DFT results

## rubidium sodium thallium fluoride (Rb$_{2}$NaTlF$_{6}$) (space group #225), indium at the thallium position, on 1 of 4 sublattice sites
hybrid DFT (HSE06) results
substitution energy: -3.26 eV

## radium hafnium oxide (RaHfO$_{3}$) (space group #221), neutral radium vacancy, vs. pure elements, 35 atoms/cell
hybrid DFT (HSE06) results
remark: doubtful: it includes the strain energy of another functional's geometry
formation energy: 10.18 eV

## FeAuSb4 (space group P21/c), (010) surface, 12.8 Å film
MS0 results
density of states within about 0.2 eV of the Fermi level: 0.343 states/eV per atom
spin polarisation near the Fermi level: 19.92 %
largest spin moment on one atom: 1.585 μB

## Ti$_{3}$Mo intermetallic (space group #74)
EAM (force field) results
remark: doubtful; without LO-TO splitting
highest zone-center phonon: 314 cm⁻¹

## CrZn$_{4}$ intermetallic, (110) slab, approximately 13 Å thick, {210} in cubic notation
hybrid DFT (HSE06) results
calculated band gap: 0.00 eV

## Br$_{2}$I$_{2}$Pt (space group #12), chromium at the platinum position, on 1 of 5 sublattice sites
DD-RSH-CAM results
remark: doubtful: the moment doesn't fit the electron count, so bands are partly filled on this k-mesh
net spin moment of the cell: 2.999 μB
largest spin moment on one atom: 3.252 μB

## K2NiF4-type CoF$_{4}$K$_{2}$
DFT (LDA) results
volume: 14.1 Å³ per atom

## MgLa$_{2}$Al intermetallic (space group #123), (110)-oriented surface, film thickness 10.7 Å
TASK results
remark: doubtful: the cells may differ in a second way, such as a distortion that only some of them made, so their differences needn't come from the stated change
work function: 2.57 eV

## Ca$_{6}$Pd$_{5}$ intermetallic (space group #12)
SOGGA results
density of states within about 0.4 eV of the Fermi level: 0.391 states/eV per atom

## thorium iron hydride (ThFeH$_{6}$) (space group #166), neutral thorium vacancy, 32-site supercell
DD-r2SCANH results
calculated widest gap near the Fermi level: 2.004 eV
calculated gap between filled and empty levels: 2.004 eV

## lithium silver carbide (LiAgC$_{2}$) (space group #187), (11$\bar{2}$0)-oriented surface, film thickness 3.8 Å
hybrid DFT (HSE06) results
surface energy: 0.20 J/m²

## AlGaSiO5 (space group Cmc21)
hybrid DFT (HSE06) results
calculated band gap: 6.06 eV

## Ca$_{6}$Pt$_{5}$Au intermetallic (space group #71)
MACE-MPA-0 (machine-learned potential) results
lowest optical phonon at the zone centre (negative if imaginary): 29.43 cm⁻¹

## AsGdOZn (space group #129)
DFT (PBEsol) results
lattice constant a: 3.934 Å
lattice constant c: 8.782 Å
density: 7.661 g/cm³
mean distance to the nearest neighbour: 2.400 Å
shortest distance between two atoms: 2.265 Å
measured: a = 3.976, c = 8.894 Å (powder)

## Nb$_{2}$W$_{4}$Mo$_{3}$ intermetallic (space group #164)
SG4 results
formation energy: -0.05 eV per atom

## platinum boride (Pt$_{5}$B$_{2}$) (space group #15), (110)-oriented surface, film thickness 9.0 Å
DFT (LDA) results
work function: 5.37 eV

## Pd$_{2}$Zn$_{5}$ intermetallic, (100) slab, thickness ≈ 13 Å, Mg substituted for the outermost Zn
DFT (PBEsol) results
density of states within about 0.2 eV of the Fermi level: 0.368 states/eV per atom

## strontium calcium lead telluride (Sr$_{2}$CaPbTe$_{4}$) (space group #10), neutral lead vacancy, 32-site supercell
DFT (r2SCAN) results
remark: doubtful: the moment doesn't fit the electron count, so bands are partly filled on this k-mesh
calculated widest gap near the Fermi level: 2.378 eV
calculated gap between filled and empty levels: 0.000 eV

## Fe2Mo (space group P63/mmc), (10-10) surface, 8.0 Å film
DFT (PBEsol) results
density of states within about 0.2 eV of the Fermi level: 1.483 states/eV per atom
spin polarisation near the Fermi level: -10.79 %
largest spin moment on one atom: 2.416 μB

## CoPdPt$_{2}$Cu$_{10}$ intermetallic (space group #6)
DFT (r2SCAN) results
calculated band gap: 0.00 eV

## sodium titanium oxide (Na$_{2}$TiO$_{3}$) (space group #15), (001)-oriented surface, film thickness 5.0 Å
LAK results
remark: doubtful: it includes the strain energy of another functional's geometry
surface energy: 0.96 J/m²

## AlC$_{2}$N$_{2}$Nb$_{3}$ (space group #156), neutral nitrogen-on-carbon antisite defect (site 1 of 2), 32-site supercell
DFT (r2SCAN) results
mean outward shift of the defect site's first shell of neighbours: -0.019 Å
largest shift of a host atom: 0.117 Å

## IrIn$_{2}$ intermetallic (space group #225)
DFT (r2SCAN) results
volume: 21.4 Å³ per atom

## CdHg$_{2}$S$_{2}$Se (space group #36)
DFT (r2SCAN) results
calculated smallest direct gap: 0.267 eV